Ge₂SeSnTe₂ (space group Immm, no. 71) was studied in PBEsol, where its volume per atom equals 25.9 A^3/atom.

FeO₃Pt (space group Cmmm, no. 65) was studied in r2SCAN, where its volume per atom equals 10.9 A^3/atom.

Within HSE06, GePt₄Se₅ (space group R3̄m, no. 166) is found to have a volume per atom of 18.4 A^3/atom.

Within r2SCAN, Al₂LaO₆Y (space group Imm2, no. 44) (+1.6% uniaxial strain parallel to [100]) is found to have a volume per atom of 10.6 A^3/atom.

Within PET-OMat-S (machine-learned potential), AlOs₈ (space group I4/mmm, no. 139) is found to have a volume per atom of 14.7 A^3/atom.

Within r2SCAN, PtSnSr (space group P2₁3, no. 198) is found to have a volume per atom of 28.5 A^3/atom. When PtSnSr (Pnma) is measured, the volume is 23.97 Å³/atom (diffraction).

Within PET-MAD-S 1.6 (machine-learned potential), GaInO₃ (space group P6₁, no. 169) (-1% uniaxial strain parallel to [0001]) is found to have a volume per atom of 15.6 A^3/atom. As measured, unstrained GaInO3 (P63/mmc) has a volume of 11.42 Å³/atom (diffraction).

Within PBEsol, NbTa3C2 (space group C2/m) (+1.5% biaxial strain in the (001) plane) is found to have a volume per atom of 13.9 A^3/atom.

PtAgCu6 (space group P4/mmm) was studied in HSE06, where its volume per atom equals 13.1 A^3/atom.

Zn2Sn2GeO8 (space group C2/m) was studied in LDA, where its volume per atom equals 11.6 A^3/atom.

Within PBEsol, Ti6CoBi (space group Pm-3) (at 6 GPa) is found to have a volume per atom of 15.4 A^3/atom.

URhSb (space group F-43m) was studied in r2SCAN, where its volume per atom equals 23.5 A^3/atom.